Computed values

When ZnGa2GeN4 (I-42m) is calculated with DFT (r2SCAN), the theoretical energy gap is 2.09 eV. When ZnGa2GeN4 (alloy, P63mc) is measured, the band gap is 3.02 eV.

We ran DFT (r2SCAN) on cubic intermetallic NbMo (Pm-3m) and found that its E_f is -0.13 eV per atom.

We ran r²SCAN+rVV10 on the (001) facet of monoclinic (HI)(I2) (P21/c) and found that its surface energy per unit area is 0.09 J m⁻².

We ran DFT (r2SCAN) on Ni3(O2)4 (R-3) and found that its elastic shear modulus is 82 GPa and its Young modulus is 207 GPa.